With RPBE, we obtain for a (2 1 0)-oriented surface of MgPd$_2$ (Pnma, orthorhombic) an adsorption energy of C by RPBE of 2.64 eV.

Calculations on ZrCl$_4$ (Pca2$_1$, orthorhombic) with hybrid DFT (HSE06) yield a computed least direct gap of 4.85 eV.

With DFT-PBE, we obtain for Ba7Bi3O2 (I4/mmm) a density of 6.20 g/cm³, an energy above competing phases of 22 meV/atom, a cohesive energy of 3.72 eV/atom and a states at Fermi level of 0.43 per eV per atom.

With our DFT code (r²SCAN), we obtain for ZnTe:As ([As] = 10^17.3 cm⁻³, growth temperature 800 °C, anion share 0.5) (remark: an upper limit) a log10 of the compensating charge per cm³ of 12.

Calculations on delafossite AgAlO2 (R-3m) with DFT (r2SCAN) yield a density of 6.29 g/cm³, an energy above competing phases of -59 meV/atom and a cohesive energy of 5.22 eV/atom.

With hybrid DFT (HSE06), we obtain for Na4ZnO3 (C2/m) a computed band gap of 3.07 eV.

Calculations on BaIrP (P4/nmm) with DFT (r2SCAN) yield a net moment of 0.00 μB per atom.

Calculations on MgO: MgO with 2 B and 1 N added, and 1 Mg and 1 O removed, in charge state +1, structure 2a91cc with our DFT code (PBEsol) yield an energy from the start of -5.55 eV.

With HSE06 with PBEsol spin-orbit shift and charged-cell correction, we obtain for 4H-SiC, doped with 10^19.2 cm⁻³ Al, grown at 1600 °C with anion share 1 an acceptor level of 0.213 eV.

Calculations on a (0 0 1)-oriented surface of BaSbSe$_2$F (P-1, triclinic) with r²SCAN+rVV10 yield a semilocal electron affinity of 4.29 eV and a semilocal ionisation energy of 5.71 eV.

With DFT (r2SCAN), we obtain for UScSi (P4/nmm, tetragonal) a volume of 19.6 Å³ per atom.

With r²SCAN+rVV10, we obtain for a (0 0 1)-oriented surface of TlAlSi$_2$P$_4$ (P-42m, tetragonal) a semilocal ionisation energy of 3.98 eV and a semilocal electron affinity of 3.10 eV.

Calculations on the (010) surface of Th3Si5Te (Ama2) with r²SCAN+rVV10 yield a surface energy of 0.35 J/m².

Calculations on CaHgO2 (R-3m) with QSGW with the vertex yield a band gap by QSGW with the vertex of 5.26 eV and a least direct gap by QSGW with the vertex of 5.74 eV.

Measurements on YCu (Pm-3m) find a formation enthalpy of -39 kJ/mol. With DFT (r2SCAN), we obtain for YCu (Pm-3m, cubic) an energy of formation of -0.22 eV per atom.

With VASP (PBEsol), we obtain for a solid solution of 25 mol% GaP in GaAs, Zn-doped at a level of 10^19.3 cm⁻³, after growth at 1000 °C with anion share 0.6 a log10 of the holes per cm³ of 19.30, a log10 of the solubility per cm³ of 21.16 and a supersaturation of -0.761 eV.

Calculations on DyRhSi (Pnma, orthorhombic) with DFT (r2SCAN) yield a density of 9.12 g/cm³, an energy above competing phases of -10 meV/atom and a states at Fermi level of 0.43 per eV per atom.

With Quantum ESPRESSO (PBE), we obtain for 10 µm of 2H-C, doped to 5e16 cm⁻³ (remark: an upper limit) a log10 of the tunnelling current at breakdown of -20 A/cm².

With DFT (r2SCAN), we obtain for Si: the Si(001) surface with 1 B, 1 P, 1 Si and 1 H added, structure 27b9e0 an energy from the start of -2.78 eV.

Calculations on the 4H polytype of SiC containing 10^17.2 Al dopant atoms/cm³ after 1300 °C growth in a 10^−1 bar hydrogen ambient with anion share 1 followed by annealing at 1200 °C with VASP (PBEsol with hybrid band edges) (remark: hydrogen from H2 or its compound with the anion, whichever gives it the lower chemical potential) yield a log10 of the holes per cm³ of 15.38, a log10 of the solubility per cm³ of 18.77 and a supersaturation of -0.934 eV.

With DFT-PBEsol, we obtain for the bromine-functionalized (111) Si face of cubic (3C) SiC at a strain of −2.5% a grafting energy of 0.435 eV per site.

With r²SCAN+rVV10, we obtain for a (10-17)-oriented surface of α-LiGaO$_2$ a surface energy of 1.21 J/m².

Calculations on K$_2$PtPb (Cmcm, orthorhombic) with r²SCAN+rVV10 yield an energy of formation of -0.14 eV per atom.

Calculations on CsBr$_2$F (P-6m2, hexagonal) with DFT (r2SCAN) yield an energy of formation of -1.46 eV per atom.